Calculated properties

With Stillinger-Weber (force field), we obtain for a 2D form of ordered MoSe0.5S1.5 (+1.2% uniaxial strain along a shortest lattice vector) an energy relative to the unstrained cell of 1.235 meV/atom and a uniaxial stress, positive in tension of 1.127 N/m.
With MS2, we obtain for In2Ag2Au (space group Aea2, orthorhombic) (remark: doubtful) a density of states within about 0.2 eV of the Fermi level of 0.375 states/eV per atom.
Calculations on ordered Si0.5Ge0.5 (space group P63/mmc, hexagonal) with DFT (LDA) yield a bulk modulus of 84 GPa.
Measurements on unstrained Nb2SrLi2O7 (I4/mmm) find a = 3.958, c = 18.011 Å (diffraction). Calculations on Ruddlesden–Popper Nb2SrLi2O7 (space group I4/mmm, tetragonal) (+1.5% uniaxial strain along [001]) with DFT-PBE yield a lattice constant a of 3.969 Å, a lattice constant c of 18.60 Å, a density of 4.527 g/cm³, a mean distance to the nearest neighbour of 2.049 Å, a shortest distance from Li to its first shell of neighbours of 2.084 Å and a longest distance from Li to its first shell of neighbours of 2.084 Å.